Computed values

With DFT (PBEsol), we obtain for Föppl-structure lithium peroxide a calculated electronic band gap of 2.11 eV. Measurements on LiO (P63/mmc) find an optical gap of 3.0 eV (powder, 295 K, UV/Vis diffuse reflectance). Calculations on Ti$_{6}$Co$_{5}$Cu(001) surface [Immm] (12.5 Å thin film) with r2SCAN meta-GGA (remark: doubtful) yield a net magnetization of 0.12 μB per atom. Calculations on the neutral point defect $\mathrm{Ti_{W}}$ in Ti$_{2}$W [P$\bar{3}$m1] (27-atom host supercell, Ti-rich regime) with DFT-LDA (remark: doubtful: it includes the strain energy of another functional's geometry) yield an E$_{form}$ of 0.17 eV. With r2SCAN meta-GGA, we obtain for a (10$\bar{1}$0)-oriented surface of strontium nickelate (SrNiO$_{3}$) [P6$_{3}$mc] (18.5 Å thin film) an E$_{vac}$ − E$_{CBM}$ of 2.85 eV. Calculations on Pt$_{2}$Ga$_{2}$Al [P$\bar{3}$m1] with HSE06 hybrid DFT (remark: doubtful: it includes the strain energy of another functional's geometry) yield a ΔH$_{f}$ of -0.90 eV per atom. Calculations on FeCo$_{5}$(010) surface [Cmmm] (21.0 Å thin film) with MEAM (force field) yield a surface energy γ of 2.35 J/m^2. With DFT-LDA, we obtain for the neutral point defect $\mathrm{v_{Ni}}$ (site 2 of 2) in MgNi$_{2}$AsO$_{6}$ [R3] (40-atom cell, μ$_{i}$ = μ$_{i}$(pure element)) (remark: doubtful: it includes the strain energy of another functional's geometry) an E$_{form}$ of 1.94 eV. With LMBJ, we obtain for the point defect $\mathrm{Rh_{Mo}}$ in 3R-molybdenum disulfide (5% Rh doping) a total spin moment m$_{s}$ of the cell of 3 μ_B and a maximum local spin moment of 0.522 μ_B. With HISS, we obtain for a (110) thin film of Ti$_{5}$Ru$_{3}$ (~9 Å thick, outermost Ru replaced by Ni) a calculated electronic band gap of 0.00 eV. With r2SCAN meta-GGA, we obtain for a (100)-oriented surface of TbAg2Si2 [#139] (4.1 Å thick) a calculated electronic band gap of 0.00 eV. With DFT (PBEsol), we obtain for AuAsTe(010) surface [P$\bar{1}$] (10.7 Å thin film) a surface energy γ of 0.17 J/m^2. Calculations on CdZn2S3 [R3m] with r2SCAN meta-GGA yield a ΔH$_{f}$ of -0.91 eV per atom. With r2SCAN meta-GGA, we obtain for a (001) thin film of WNiSi (~10 Å thick, indexed on the ordered crystal's axes, outermost W replaced by Ti) a DOS near E$_{F}$ (about ±0.2 eV) of 0.710 states/eV per atom. With AM05, we obtain for HfPdCu(110) surface [I4mm] (9.5 Å thin film) a workfunction of 3.90 eV. With r2SCAN meta-GGA, we obtain for Ba$_{2}$IrO$_{4}$(001) surface [I4/mmm] (13.2 Å thin film) a surface energy γ of 0.49 J/m^2. With rVV10, we obtain for aluminum monotelluride (AlTe) [C2/m] (remark: doubtful: it relaxed to a cell whose proportions differ from the given one's by over 8%) a volume of 32.2 Å³ per atom.